DFT results

| Crystal | Symmetry | System | Functional | Remark | Result | observed |
|---|---|---|---|---|---|---|
| monoclinic CuY3Te5 | Cm | - | r²SCAN | - | theoretical minimum direct energy gap 0.95 eV | - |
| orthorhombic Nb4LiO5 | Pmmn | no spin | r²SCAN | - | volume per atom 11 Å3/atom | - |
| tetragonal In5CuSr | P4mm | no spin | r²SCAN | - | formation energy -0.3 eV/atom | - |
| tetragonal PtY2Se4 | P42/mnm | - | r²SCAN+rVV10 | - | theoretical bandgap 1.3 eV | - |
| monoclinic Sn2InCuSiN4 | P21/c | - | r²SCAN+rVV10 | - | formation energy -0.3 eV/atom | - |
| hexagonal Be5CaP4 | P63mc | - | r²SCAN | - | volume per atom 15 Å3/atom | - |
| orthorhombic MgSiN2 (210) | - | - | r²SCAN | - | specific surface energy 2.2 J m⁻² | - |
| Ba2GaSe3 | P21 | - | r²SCAN | - | volume per atom 31 Å3/atom | - |
| trigonal CoZnO2 | P3m1 | - | r²SCAN+U | - | ρ 5.46 g/cm^3; energy relative to the most stable decomposition products 5 meV/atom | - |
| MnP-type VS | - | - | a calculation of the electrons' pair interaction (RPA screening on LDA's bands) | - | screened Coulomb interaction parameter μ 0.45 | - |
| cubic TiGeF6 | P213 | - | HSE | - | theoretical bandgap 4.9 eV | - |
| BiMnO3 | Pc | - | r²SCAN+U | - | volume per atom 12 Å3/atom | - |
| MgSc3GeN5 | Pm | - | r²SCAN | - | volume per atom 12 Å3/atom | - |
| trigonal CuSe | P-3m1 | - | r²SCAN+rVV10 | - | volume per atom 20 Å3/atom | CuSe (P63/mmc): volume = 19.31 Å³/atom (diffraction) |
| CuNi9O10 | P-1 | - | HSE | - | largest local moment 1.68 μB; magnetisation μ_0M 0.06 T | - |
| cubic Bi4Al3Ta3 | I-43d | - | r²SCAN+rVV10 | - | formation energy 0.8 eV/atom | - |
| monoclinic Au2Pd2Mn | C2/m | - | r²SCAN | - | volume per atom 16 Å3/atom | - |
| Ti5O8 | P1 | - | r²SCAN+U | - | largest local moment 0.66 μB; magnetisation μ_0M 0.00 T; energy by which FM order is favored over the best competing order -17 meV per magnetic atom | - |
| orthorhombic CuSiO3 | Pbca | - | r²SCAN+U+rVV10 | - | ρ 4.35 g/cm^3; energy relative to the most stable decomposition products 41 meV/atom | - |
| rhombohedral VN | R-3m | - | r²SCAN | - | magnetization M 0.0 μ_B/atom | - |
| monoclinic PdCoCrSrP3 | P2/c | - | r²SCAN | the magnetic order is undecided | magnetization M 0.0 μ_B/atom | - |
| orthorhombic SnHfYN3 | Pnma | - | r²SCAN+rVV10 | - | formation energy -1.3 eV/atom | - |
| trigonal Ga3CrV5N3 | P31m | double counting: following, bands: r2scan, kelvin: 600 | r²SCAN+DMFT at 600 K | - | smaller of the magnetic-ion shares of the valence and conduction band edge states in DMFT, taken as 0 when no gap exists or a wide band sets it 0.00 % | - |
| CaCo3C | Pm-3m | - | r²SCAN | - | shear modulus μ 66 GPa; Young modulus 169 GPa | - |